SrNb2V2O11 (Cm): calculated and measured properties

Band gap: calculated: r2SCAN+U 2.74 eV; r²SCAN 2.73 eV; GW (G0W0 from r2SCAN) 4.01 eV; HSE06 3.70 eV | experiment: 2.01 eV (powder, UV-vis diffuse reflectance)